| Formula | Space group | Case | Method | Remark | Computed bandgap energy [eV] | measured |
|---|---|---|---|---|---|---|
| PF<sub>3</sub> | Ama2 | - | DD-RSH-CAM | - | 10.94 | - |
| GdCdAsO | P4/nmm | constrained to the GdZnAsO lattice | v2-sregTM | - | 1.17 | - |
| ordered In<sub>0.5</sub>Sc<sub>0.5</sub>N | P-6m2 | - | r2SCAN+rVV10 | - | 0.62 | - |
| Sc<sub>3</sub>SnP<sub>2</sub> | P6<sub>3</sub>/mmc | - | HSE06 | - | 0.00 | - |
| ZrGaAl<sub>2</sub> | P4/mmm | - | HSEsol+SOC | - | 0.00 | - |
| SnSb<sub>3</sub> | Pmm2 | - | PBEsol | doubtful: it relaxed to a cell whose proportions differ from the given one's by over 8% | 0.00 | - |
| Li2AuTaSe2S2 | Fmm2 | - | HSE06 | - | 1.38 | - |
| M'-YTaO4 | P2/c | - | BEEF-vdW | - | 4.09 | optical gap = 5.1 eV (at an unstated temperature, from absorption and luminescence, on a powder) |